DFT results

When C₂Ti₃ (P3̄m1, no. 164) is calculated with LDA, the density of states within about 0.2 eV of the Fermi level is 0.599 states/eV per atom.

When SrCa2LaNi (P4/mmm) is calculated with HISS, the density of states within about 0.2 eV of the Fermi level is 0.542 states/eV per atom.

We ran r2SCAN on SiTiV (P4/nmm, no. 129) (-1% uniaxial strain parallel to [100]) and found that its density of states within about 0.2 eV of the Fermi level is 0.508 states/eV per atom, its energy relative to the unstrained cell is -0.224 meV/atom and its uniaxial stress, positive in tension is 0.454 GPa.

We ran r2SCAN on Cu2CdPbSTe3 (Cm) (on the lattice of Cu2CdGeSTe3) and found that its density of states within about 0.2 eV of the Fermi level is 0.122 states/eV per atom.

We ran vdW-DF3-opt2 on NiSnZr₄ (I422, no. 97) and found that its density of states within about 0.2 eV of the Fermi level is 1.193 states/eV per atom.

We ran PBEsol on S₂SeSn₂Te (P3m1, no. 156) and found that its density of states within about 0.2 eV of the Fermi level is 0.289 states/eV per atom.

When Al₂CFe₂La₂ (C2/m, no. 12) (under biaxial strain of +1.6% in the (001) plane, other dimensions fixed) is calculated with optB88-vdW, the density of states within about 0.2 eV of the Fermi level is 0.697 states/eV per atom.

We ran MGGAC on infinite-layer CuO₂Sr (+2.4% uniaxial strain parallel to [110]) and found that its density of states within about 0.2 eV of the Fermi level is 0.183 states/eV per atom and its mean Fermi velocity is 6.628 10⁵ m/s.

When C₂GaInV₄ (P6̄m2, no. 187) is calculated with WC, the density of states within about 0.2 eV of the Fermi level is 0.592 states/eV per atom.

We ran r2SCAN on MnPtTaTi (F4̄3m, no. 216) (remark: doubtful: the cells may be in different spin or electronic states, so their differences needn't come from the stated change) and found that its density of states within about 0.2 eV of the Fermi level is 1.089 states/eV per atom and its mean Fermi velocity is 3.133 10⁵ m/s.

When Hg₂Rh₃Sb (P3̄m1, no. 164) is calculated with r²SCAN+D3(BJ)-ATM+SOC, the density of states within about 0.2 eV of the Fermi level is 0.676 states/eV per atom.

When Sc2TeSe3 (P-4m2) is calculated with PBEsol+SOC, the density of states within about 0.2 eV of the Fermi level is 0.236 states/eV per atom.

When NbPt₂Ta (C2/m, no. 12) ((001) biaxial strain, ε = +0.8%) is calculated with r2SCAN, the density of states within about 0.2 eV of the Fermi level is 0.783 states/eV per atom, the energy relative to the unstrained cell is 3.103 meV/atom and the mean in-plane stress, positive in tension is 3.723 GPa.

When Sb₃Ti₂Zn (P4̄m2, no. 115) is calculated with r2SCAN, the density of states within about 0.2 eV of the Fermi level is 0.612 states/eV per atom, the Drude plasma energy (mean over directions) is 3.468 eV, the Drude plasma energy (in the basal plane) is 3.976 eV, the Drude plasma energy (along c) is 2.113 eV, the resistivity times mean free path, ρλ (mean over directions) is 17.49 10⁻¹⁶ Ω m² and the resistivity times mean free path, ρλ (in the basal plane) is 13.71 10⁻¹⁶ Ω m².

We ran r2SCAN on AsMg₂Pd₃ (R3̄m, no. 166) and found that its density of states within about 0.2 eV of the Fermi level is 0.487 states/eV per atom.

We ran LDA on GaMn₃ (Fm3̄m, no. 225) (remark: not the ground state) and found that its density of states within about 0.2 eV of the Fermi level is 1.544 states/eV per atom, its mean Fermi velocity is 1.285 10⁵ m/s, its spin polarisation near the Fermi level is 60.94 % and its largest spin moment on one atom is 2.712 μB. Experimentally, GaMn3 (I4/mmm) has an ordered moment of 2 μB (powder, for Mn, neutron diffraction).

When ScZrCoZn (P4mm) (+1.5% shear strain between [001] and [100]) is calculated with r2SCAN, the density of states within about 0.2 eV of the Fermi level is 0.618 states/eV per atom, the mean Fermi velocity is 3.052 10⁵ m/s, the spin polarisation near the Fermi level is 1.67 %, the largest spin moment on one atom is 1.478 μB, the energy relative to the unstrained cell is 0.824 meV/atom and the shear stress is 1.024 GPa.

When Au₆TaV (Cmmm, no. 65) is calculated with r2SCAN, the density of states within about 0.2 eV of the Fermi level is 0.541 states/eV per atom, the spin polarisation near the Fermi level is 49.59 % and the largest spin moment on one atom is 2.588 μB.

We ran SCAN on AlHf₂Ta (P4/mmm, no. 123) and found that its density of states within about 0.2 eV of the Fermi level is 1.026 states/eV per atom and its mean Fermi velocity is 3.044 10⁵ m/s.

We ran HSE06 on BaGe₂Zn₂ (I4/mmm, no. 139) and found that its density of states within about 0.2 eV of the Fermi level is 0.123 states/eV per atom.

We ran HSE06 on HfLa₂N (Immm, no. 71) and found that its density of states within about 0.2 eV of the Fermi level is 0.491 states/eV per atom, its mean Fermi velocity is 4.454 10⁵ m/s, its shear modulus (Hill average) is 33.44 GPa, its Young's modulus (Hill average) is 84.41 GPa, its Poisson's ratio (Hill average) is 0.262 and its longitudinal speed of sound in a polycrystal is 3.731 km/s.

We ran r²SCAN+D3(BJ)-ATM+SOC on In₃LaPt (I4mm, no. 107) (under biaxial strain of +2% in the (001) plane, other dimensions fixed) and found that its density of states within about 0.2 eV of the Fermi level is 0.470 states/eV per atom, its energy relative to the unstrained cell is 9.205 meV/atom and its mean in-plane stress, positive in tension is 2.863 GPa.

When Bi₂CuNi (P3̄m1, no. 164) is calculated with PBEsol, the density of states within about 0.2 eV of the Fermi level is 0.423 states/eV per atom, the mean Fermi velocity is 7.049 10⁵ m/s, the shear modulus (Hill average) is 36.78 GPa, the Young's modulus (Hill average) is 97.48 GPa, the elastic constant C11 is 137.2 GPa and the elastic constant C12 is 75.60 GPa.

When Au₂SSe₃Tl₂ (Amm2, no. 38) (+1.2% uniaxial strain parallel to [010]) is calculated with PBEsol, the density of states within about 0.2 eV of the Fermi level is 0.115 states/eV per atom, the energy relative to the unstrained cell is 0.277 meV/atom and the uniaxial stress, positive in tension is 0.284 GPa.